First-principles data

GaAl2As3 (space group I-4m2), (100) surface, 6.1 Å film / DFT (PBE) / specific surface energy 0.71 J m⁻²
wurtzite indium arsenide (space group P63mc) / hybrid DFT (HSE06) / calculated E_gap 0.47 eV; vs measured: InAs (wurtzite, P63mc): band gap = 0.44 eV (nanostructure, 300 K, polarized photocurrent spectroscopy)
TaNbO5 (space group Pm), neutral Li interstitial, 28-atom cell / DFT (PBE) / maximum change in position of a host atom 0.123 angstrom
C15 CaAl2 (space group Fd-3m) / DFT-LDA / mean density of states in a window of roughly ±0.4 eV centred on EF 0.522 states/eV per atom